With r2SCAN+rVV10, we obtain for Pd4Cu5Al intermetallic (space group R-3m) a volumetric mass density of 9.93 g/cm3, an energy above the lowest-energy combination of other phases of 27 meV per atom, an atomization energy per atom of 4.53 eV per atom and a N(EF) of 0.36 per eV per atom.
With r2SCAN meta-GGA, we obtain for AuAsO4 (space group C2/c) an E_form of -0.8 eV per atom.
With r2SCAN meta-GGA, we obtain for zinc manganese aluminum selenide (ZnMnAl4Se8) (space group P-4) a mean atomic volume of 25 Å^3/atom.
With band alignment in G0W0 (on r2SCAN's bands), we obtain for scheelite-type lead tungstate(001) (space group I41/a) (remark: about 1.3 eV less on a face of like energy) a quasiparticle ionisation energy (IE) from G_0W_0 of 8.36 eV and a one-shot GW electron affinity at the most stable facet of 3.40 eV.
With r2SCAN+rVV10, we obtain for neutral V_S in ordered AuTe0.5S0.5 (space group Cm) (under sulfur-rich conditions) a defect formation energy of 1.6 eV.
Calculations on lithium hafnium sulfide (Li4Hf3S8) (space group R-3m) with r2SCAN+rVV10 yield a mean atomic volume of 18 Å^3/atom.
Calculations on a (010) slab of nickel titanium telluride (NiTiTe2) (space group Cmce) (treated as non-magnetic) with r2SCAN+rVV10 yield a surface formation energy of 0.2 J m⁻².
Calculations on the (100) surface of CaPt4Si2 (space group P42/mnm) with r2SCAN meta-GGA yield a vacuum work function of 3.2 eV.
Calculations on barium phosphide (Ba5P4) (space group Cmce) with the study of doping limits (r2SCAN+rVV10, against HSE06's band edges) yield an n-type Fermi-level limit below EC of 0.30 eV and an E_pin(p-type) − E_VBM of -0.13 eV.
Calculations on rhodium tantalum sulfide (Rh2Ta9S6) (space group P-62m) with r2SCAN meta-GGA yield a calculated band gap Eg of 0.0 eV.
With r2SCAN meta-GGA, we obtain for åkermanite-type CoSr2Si2O7 a mean atomic volume of 14 Å^3/atom.
Calculations on NaC2N3 (space group P21/c) with r2SCAN meta-GGA yield a mean atomic volume of 12 Å^3/atom. Experiment gives it a volume of 12.49 Å³/atom (295 K, diffraction).